DFT results

crystal; symmetry; case; theory; remark; result; experiment
SrHN; #63; -; DFT-PBEsol; -; electron effective mass 0.30 mₑ; -
aluminum nitride; #136; -1.5% strain applied along the [110] axis; DFT-r2SCAN; -; "cell length a 5.247 Å; unit-cell edge length c 3.111 Å; ρ 3.179 g/cm^3; avg. NN distance r_NN 1.859 Å; minimum first-shell coordination distance d_min of N 1.854 Å; longest N bond length in the first coordination shell 1.905 Å"; unstrained AlN (hexagonal, P63mc): density 3.255 g/cm³ (298 K)
SrInGeH; #156; -; SevenNet-0 (machine-learned potential); -; formation energy -0.39 eV/atom; -
Na4SeS; P4/mmm; -; WC; -; ΔH_mix relative to Na2S (Fm-3m) and Na2Se (Fm-3m) 3.753 meV per atom; -
InAl4PAs4; #160; -; MS2; -; volume 23.4 Å³/atom; -
Cd5Se4Te; #166; -; HISS; -; volume 23.7 Å³/atom; -
YScCu2O4; #164; -; DFT-PBEsol; -; formation energy -2.38 eV/atom; -
Cd3HgS2Se2; #25; -; r2SCAN+D4; -; formation energy -0.66 eV/atom; -
ZnSe; P3m1; -; PET-OMAD-S (machine-learned potential); -; volume 22.4 Å³/atom; ZnSe (F-43m): volume 22.76 Å³/atom (diffraction)
GeSi3; #63; under biaxial strain of -2.25% in the (001) plane; GW (G0W0@HSE06); -; calculated band gap E_g 0.80 eV; -
Pb3MgS2Se2; R-3m; on the lattice of Pb3CdS2Se2; DFT-PBEsol; -; calculated lowest direct bandgap 0.465 eV; -
CuAgBi2O4; #12; -; DFT-PBEsol; doubtful; low-frequency dielectric constant 26.0; -
Mg3Ca; #221; at the lattice parameters of Mg3Y; WC; without LO-TO splitting; ω_max(Γ) 251 cm⁻¹; -
SiC3O8; #5; -; DFT-r2SCAN; -; "one-third of the trace of the high-frequency dielectric tensor 2.599; n_∞ (orientational average) 1.612"; -
zinc-blende SiGe; -; -; DFT-PBEsol; -; volume 21.2 Å³/atom; -
Li6NO5I; #216; -; WC; -; volume 10.9 Å³/atom; -
Ta2VMnCo2; #12; -; MACE-MPA-0 (machine-learned potential); -; frequency of the lowest Γ-point optical mode (negative values denote imaginary frequencies) 82.64 cm⁻¹; -
SnSi3; #8; under biaxial strain of -1.5% in the (001) plane; GFN1-xTB (tight binding); -; frequency of the lowest Γ-point optical mode (negative values denote imaginary frequencies) 32.36 cm⁻¹; -
CdMgSTe; #25; under biaxial strain of -2.25% in the (100) plane; PET-OMAD-S+D3(BJ) (machine-learned potential); -; volume 26.7 Å³/atom; -
Hf2ZrAl3; Cmmm; -; DFT-HSE06; -; Debye temperature from elastic wave velocities 367.8 K; -
tetracyanoethylene; #14; -; PET-OMat-S+D3(BJ) (machine-learned potential); -; frequency of the lowest Γ-point optical mode (negative values denote imaginary frequencies) 43.59 cm⁻¹; -
CoPdNi4; #10; -; DFT-PBEsol; -; total magnetic moment per atom 0.78 μB per atom; -
Na3TaSeS3; #8; -; DFT-PBEsol; doubtful; harmonic average of the effective mass of holes over crystal directions 2.093 mₑ; -
Cd4ZnS3Se2; #160; -; DFT-PBEsol; -; K_0 60 GPa; -